Calculated properties

formula & symmetry & system & functional & remark & theoretical electronic band gap [eV] & experimental value \\
\hline
Mg2AuIn & Fm-3m & - & DFT-HSE06 & - & 0.00 & - \\
InB3N4 & Cm & +1% biaxial strain in the (001) plane & revTPSS & - & 0.75 & - \\
ordered Rb$_{0.5}$Na$_{0.5}$H & Amm2 & - & optB88-vdW & doubtful: the cell isn't fully relaxed & 1.89 & - \\
CuAgB$_2$S$_4$ & I-4 & - & DFT (LDA) & - & 1.82 & - \\
Ag2Al2STeSe2 & C2 & - & DFT-HSE06 & - & 2.32 & - \\
Bi$_2$GaO$_4$F & C2/m & - & DFT-HSE06 & - & 3.43 & - \\
Ca$_2$ZnO$_3$ & Immm & - & evGW0@r2SCAN & - & 4.87 & - \\
ordered Ge$_{0.625}$Si$_{0.375}$ & Pm & - & DFT-HSE06 & - & 0.80 & - \\
Cu7Al & P-6m2 & - & MS0 & - & 0.00 & - \\
ordered SnS$_{0.25}$Te$_{0.75}$ & R-3m & - & r2SCAN+SOC & doubtful: so small a gap may close between the k-points & 0.07 & - \\
GaAl$_4$As$_4$Bi & I-4m2 & - & M08-SO & - & 2.83 & - \\
ZrPbO$_4$ & I-4m2 & fixed ZrSnO$_4$ cell & DFT-r2SCAN & - & 2.41 & - \\
Na$_2$SrSiO$_4$ & I-42m & - & DFT-r2SCAN & - & 4.62 & - \\
RhNiP & F-43m & - & HSE12s & - & 0.00 & - \\
Pb$_2$CdSnSe$_4$ & R-3m & - & B3LYP & - & 1.05 & - \\
MgZn2CdS2Se2 & Pm & - & optB86b-vdW & - & 1.42 & - \\
Ag$_3$CuNi$_2$Sn$_2$ & Amm2 & - & DFT-HSE06 & - & 0.00 & - \\
In$_2$GaAlSb$_4$ & Amm2 & - & DFT (LDA) & - & 0.00 & - \\
Pd$_4$Ni & I4/mmm & +1% strain applied along the [110] axis & DFT-PBEsol & - & 0.00 & - \\
Au2CdSiTe4 & I-42m & - & DFT-HSE06 & - & 0.37 & - \\
pyrochlore Lu2Ti2O7 & Fd-3m & +1% biaxial strain in the (001) plane & DD-RSH-CAM+SOC & - & 5.41 & - \\
Bi$_3$InSe$_6$ & R3m & - & vdW-DF3-opt2 & - & 0.38 & Bi1.5In0.5Se3 (alloy, R-3m): band gap 0.6 eV (film, optical) \\
bismuthinite (Bi$_2$S$_3$) & - & - & DFT (LDA) & - & 1.08 & band gap 1.3 eV (orthorhombic) \\
omega-Mo & - & - & MS2 & - & 0.00 & Mo (phase not stated): band gap 0 eV (a metal, no gap) \\